Calculated properties

Q: What does HSEsol give for a neutral P-on-Hg antisite in HgP4 (P21/c) (40-atom cell) (remark: doubtful)?
A: The theoretical widest gap near the Fermi level is 0.643 eV.

Q: What does r²SCAN+D3(BJ)-ATM give for neutral Li in an interstitial position in cubic AlIn₃P₄ (#215) (32-atom cell)?
A: The theoretical widest gap near the Fermi level is 1.771 eV and the theoretical gap between filled and empty levels is 0.000 eV.
In experiments on AlIn3P4 (alloy, P63mc), the band gap is 2.05 eV (nanostructure, 300 K, cathodoluminescence).